Computed values

Compound	Space group	Case	Method	Remark	Result	measured
MoWTiC2	R3m	-	LDA	-	density of states within about 0.2 eV of the Fermi level 0.701 states/eV per atom	-
B6Sb5As	Cm	-	PET-OMAD-S (machine-learned potential)	-	shear modulus (Hill average) 71.55 GPa; Young's modulus (Hill average) 174.8 GPa; highest zone-centre vibration of the computed cell 631.9 cm⁻¹; energy of mixing from BAs and BSb in the F-43m structure 19.87 meV/atom; Poisson's ratio (Hill average) 0.222; Vickers hardness (empirical estimate) 10.80 GPa	-
NiRuWTi	F-43m	-	GGA-PBE	-	density of states within about 0.2 eV of the Fermi level 1.156 states/eV per atom; mean Fermi velocity 2.129 10⁵ m/s	-
cubic cesium silver bismuth bromide	-	P = 6 GPa	vdW-DF2	-	theoretical band gap 1.18 eV	Cs2AgBiBr6 (double perovskite, Fm-3m) at ambient pressure: band gap = 1.95 eV
WMoCSi	Pmm2	-	vdW-DF2	-	volume 13.9 Å³ per atom	-
TlYS2	R-3m	-	PET-OMAD-S (machine-learned potential)	-	elastic constant C44 28.25 GPa; Poisson's ratio (Hill average) 0.267; longitudinal speed of sound in a polycrystal 3.830 km/s; transverse speed of sound in a polycrystal 2.160 km/s; elastic Debye temperature 244.6 K	-
AlBNP	P3m1	+1.6% biaxial strain in the (0001) plane	PET-MAD-S 1.6 (machine-learned potential)	-	energy relative to the unstrained cell 7.347 meV/atom; mean in-plane stress, positive in tension 6.225 GPa	-
alpha-GeTe	R3m	-1.2% biaxial strain in the (0001) plane	mBJ	-	theoretical smallest direct gap 0.887 eV	-
B2 PdSc	-	-	PET-OMAD-S (machine-learned potential)	-	bulk modulus 113 GPa	-
BiLa2	I4/mmm	-	r²SCAN	-	energy of formation -0.92 eV per atom	-
cubic boron arsenide	F-43m	-	GFN1-xTB (tight binding)	-	hole mass (harmonic mean over directions) 0.204 m_e	-
HfZrC2	P-6m2	-	LDA	doubtful: it includes the strain energy of another functional's geometry	energy of formation -0.85 eV per atom	-
FeSeS	P2/m	periodic 1/1 multilayer	PET-OMat-S (machine-learned potential)	-	elastic Debye temperature 540.9 K	-
Al3PN2	P3m1	-	GGA-PBE	-	energy of formation -0.84 eV per atom	-
rock-salt sodium fluoride	Fm-3m	[110] axis strained uniaxially by -2%	GW (G₀W₀@PBEsol)	-	theoretical smallest direct gap 10.66 eV	unstrained NaF (Fm-3m): band gap = 11.0 eV
Nb2ZrHfN4	I-4m2	-	GGA-PBEsol	-	bulk modulus 303 GPa	-
B1 strontium oxide	-	-	GGA-PBEsol	-	lattice constant a 5.134 Å; density 5.086 g/cm³; mean distance to the nearest neighbour 2.567 Å; shortest distance from O to its first shell of neighbours 2.567 Å; longest distance from O to its first shell of neighbours 2.567 Å	a = 5.144 Å (rock-salt), density = 4.9 g/cm³
GaBP2	P-4m2	-	GLLB-SC	-	mean electron mass 0.26 electron masses	-
gallium phosphide (GaP)	-	-	HSE	-	theoretical smallest direct gap 2.899 eV	smallest direct gap = 2.78 eV (zincblende, 300 K, at zone centre)
AlGaF6	R-3	-	PET-OMAD-S (machine-learned potential)	-	bulk modulus 36 GPa	-
AlGa2N3	I-4m2	-	LDA	-	theoretical smallest direct gap 2.582 eV	AlGa2N3 (alloy, P63mc): band gap = 4.09 eV (film, photoluminescence peak)
Al2GaP3	I-4m2	[001] axis strained uniaxially by +1.6%	GGA-PBEsol	-	hole mass (harmonic mean over directions) 0.301 m_e; energy relative to the unstrained cell 1.406 meV/atom; uniaxial stress, positive in tension 1.441 GPa	-
lithium arsenide (Li3As)	P63/mmc	-	GGA-PBEsol	without LO-TO splitting	top optical phonon 466 cm⁻¹	-
RbCsH2	P4/mmm	-	LDA	-	longitudinal speed of sound in a polycrystal 2.688 km/s; transverse speed of sound in a polycrystal 1.592 km/s; elastic Debye temperature 176.0 K	-
WTaNb2C4	P4/mmm	-	GGA-PBEsol	-	volume 10.8 Å³ per atom	-
ZnMgO2	P4/mmm	-	PBE+D3(BJ)	-	theoretical smallest direct gap 2.821 eV	ZnMgO2 (alloy, P63mc): band gap = 4.5 eV (film)
aluminum diboride (AlB2)	P6/mmm	-	PET-OMAD-S (machine-learned potential)	-	elastic constant C44 26.81 GPa; highest zone-centre vibration of the computed cell 952.2 cm⁻¹; Poisson's ratio (Hill average) 0.262	-
AlIn2P2As	I-4m2	-	GFN1-xTB (tight binding)	-	lowest optical phonon at the zone centre (negative if imaginary) 32.49 cm⁻¹	-
diyttrium carbide (Y2C)	R-3m	biaxial ε_∥ = +3%, (0001) plane	r²SCAN	-	volume 24.3 Å³ per atom	unstrained Y2C (R-3m): volume = 22.71 Å³/atom (diffraction)
ZnMgSe2	P3m1	-	revPBE	-	lowest optical phonon at the zone centre (negative if imaginary) 52.72 cm⁻¹	-
cubic diamond (carbon)	-	biaxial ε_∥ = -2%, (001) plane	AIREBO (force field)	-	energy relative to the unstrained cell 17.78 meV/atom; mean in-plane stress, positive in tension -26.20 GPa	-
GaInB2N4	I-4	-	GGA-PBEsol	-	static permittivity 12.0	-